Calculated properties

Within r²SCAN, Li3NbSe2Te2 (space group Cmm2) (remark: doubtful: two programs disagree under PBEsol) is found to have a lattice constant b of 9.450 Å and a c-axis lattice parameter of 6.445 Å.
Within GGA-PBEsol, orthorhombic InS is found to have a lattice constant b of 10.67 Å, a c-axis lattice parameter of 3.947 Å, a crystallographic density Dx of 5.307 g cm⁻³ and a ⟨dNN⟩ of 2.514 Å. Measurements on it find a = 4.451, b = 10.65, c = 3.946 Å (orthorhombic, single crystal, 275 K, single-crystal X-ray diffraction, on the paper's own axes) and a density of 5.18 g/cm³.
Ba₂Ga₃Si (barium gallium silicide) (space group Amm2) was studied in r²SCAN (remark: doubtful: two programs disagree under PBEsol), where its lattice constant b equals 4.327 Å, its c-axis lattice parameter equals 7.483 Å and its Ga–neighbour distance averaged over the 3 closest atoms equals 2.496 Å.
NOS₂ (space group P1̄) was studied in r2SCAN+D3(BJ), where its lattice constant b equals 7.754 Å, its c-axis lattice parameter equals 10.27 Å, its crystallographic density Dx equals 2.123 g cm⁻³, its ⟨dNN⟩ equals 1.535 Å, its minimum first-shell distance around O equals 1.466 Å and its longest center-to-vertex distance in the O coordination polyhedron equals 1.467 Å.
Within r2SCAN+D3(BJ), O (space group C2/m) (remark: doubtful) is found to have a lattice constant b of 5.967 Å, a c-axis lattice parameter of 4.159 Å and a ⟨dNN⟩ of 1.204 Å.
Within r²SCAN, CaV₂O₆ (calcium vanadium oxide) (space group C2/m) (-1% [001] uniaxial strain) is found to have a lattice constant b of 3.644 Å, a c-axis lattice parameter of 7.062 Å, a ⟨dNN⟩ of 1.773 Å, a minimum first-shell distance around O of 1.621 Å and a longest center-to-vertex distance in the O coordination polyhedron of 1.979 Å. In the lab, CaV2O6 (C2/m) shows a = 10.063, b = 3.674, c = 7.04 Å (powder, synchrotron X-ray diffraction, on the paper's own axes).
Within HSE, NaBr3 (space group P-1) (remark: doubtful: two programs disagree under PBEsol) is found to have a lattice constant b of 7.420 Å.
PdAlF₆ (palladium aluminum fluoride) (space group C2/m) was studied in r2SCAN+rVV10 (remark: doubtful: two programs disagree under rVV10), where its lattice constant b equals 8.216 Å.
Within HSE, Ca₂Cu₄SeTe₃ (space group Cm) (pressure: 1.5 GPa) is found to have a lattice constant b of 4.288 Å, a c-axis lattice parameter of 7.425 Å, a crystallographic density Dx of 5.858 g cm⁻³, a ⟨dNN⟩ of 2.637 Å, a minimum first-shell distance around Cu of 2.486 Å and a (V − V0)/V0 of -2.596 %.
Ba5N2S2 (space group C2/m) was studied in r²SCAN (remark: doubtful: two programs disagree under PBEsol), where its lattice constant b equals 5.222 Å and its c-axis lattice parameter equals 8.403 Å.
Within GGA-PBEsol, Ba₄BiO₁₀Sb₃ (space group P1) is found to have a lattice constant b of 7.225 Å, a c-axis lattice parameter of 7.455 Å, a crystallographic density Dx of 6.667 g cm⁻³ and a ⟨dNN⟩ of 2.137 Å.
Within r²SCAN, SiO2 (space group Pna21) (remark: doubtful: two programs disagree under PBEsol) is found to have a lattice constant b of 6.992 Å.
Within r²SCAN, KLiCdS2 (space group P2/c) (remark: doubtful: two programs disagree under PBEsol) is found to have a lattice constant b of 5.651 Å and a mean Li-site bond distance (CN = 2) of 2.228 Å.
Within r²SCAN, ZnFeP2O7 (space group P1) (remark: doubtful: two programs disagree under PBEsol) is found to have a lattice constant b of 5.141 Å.
the Mn-Fe-Pd-Ni compound Mn₂Fe₂PdNi (space group P2/m) was studied in r²SCAN, where its lattice constant b equals 2.703 Å, its c-axis lattice parameter equals 6.317 Å, its crystallographic density Dx equals 8.101 g cm⁻³ and its angle β between the conventional lattice vectors a and c equals 90.62 degrees.
Within r²SCAN, CsKH2S2 (space group Pm) (+2% biaxial strain in the (100) plane) is found to have a lattice constant b of 5.448 Å, a c-axis lattice parameter of 7.148 Å, a crystallographic density Dx of 2.338 g cm⁻³, a ⟨dNN⟩ of 1.923 Å, a minimum first-shell distance around S of 1.345 Å and a longest center-to-vertex distance in the S coordination polyhedron of 1.346 Å.
Within r²SCAN, Au₂BiGe₂Sb (space group Pm) (+1% [001] uniaxial strain) (remark: doubtful: the k-mesh, or the interpolation on it, may be too coarse) is found to have a lattice constant b of 4.012 Å and a c-axis lattice parameter of 6.813 Å.
Within r²SCAN, NaHgTe (sodium mercury telluride) (space group C2/m) is found to have a lattice constant b of 5.765 Å, a c-axis lattice parameter of 8.735 Å, a crystallographic density Dx of 5.787 g cm⁻³, a ⟨dNN⟩ of 2.804 Å and an average distance from Te to the nearest atom of 2.695 Å.
γ-TeO2 (space group P212121) (-3.6% uniaxial strain along [100]) was studied in r²SCAN, where its lattice constant b equals 4.894 Å, its crystallographic density Dx equals 5.736 g cm⁻³, its ⟨dNN⟩ equals 1.876 Å, its minimum first-shell distance around Te equals 1.857 Å and its mean ε_trans equals 0.411 %. Measurements on TeO2 (P212121) find a = 4.351, b = 4.898, c = 8.576 Å (diffraction, on the paper's own axes). Measurements on unstrained TeO2 (α (paratellurite), P41212) find a density of 6 g/cm³ (single crystal).
Within r²SCAN, AsF₄K (space group C2) (-0.75% (001) biaxial strain) is found to have a lattice constant b of 4.508 Å, a c-axis lattice parameter of 6.120 Å, a crystallographic density Dx of 3.112 g cm⁻³, a ⟨dNN⟩ of 1.981 Å, a longest center-to-vertex distance in the As coordination polyhedron of 1.934 Å and a lattice strain perpendicular to the (001) planes of 0.746 %.
Within HSE06+D3, Se₂Te (space group C2) (-3% [010] uniaxial strain) is found to have a lattice constant b of 4.246 Å and a longest center-to-vertex distance in the Se coordination polyhedron of 2.573 Å.
Within HSE06+D3, NO₂ (space group P1̄) is found to have a lattice constant b of 4.033 Å, a crystallographic density Dx of 1.886 g cm⁻³, a ⟨dNN⟩ of 1.189 Å, a minimum first-shell distance around O of 1.188 Å and a longest center-to-vertex distance in the O coordination polyhedron of 1.189 Å. Experiment gives NO2 (solid, Im-3) a density of 1.979 g/cm³ (78 K).
Within r²SCAN, Na2CaSnSTe3 (space group Cm) (+2% biaxial strain in the (100) plane) is found to have a lattice constant b of 9.747 Å, a c-axis lattice parameter of 8.180 Å, a crystallographic density Dx of 3.382 g cm⁻³, a ⟨dNN⟩ of 2.678 Å, a minimum first-shell distance around S of 2.442 Å and a longest center-to-vertex distance in the S coordination polyhedron of 2.766 Å.
CaAuF₅ (calcium gold fluoride) (space group P1̄) (-1% (001) biaxial strain) was studied in r²SCAN (remark: doubtful: two programs disagree under PBEsol), where its lattice constant b equals 5.033 Å.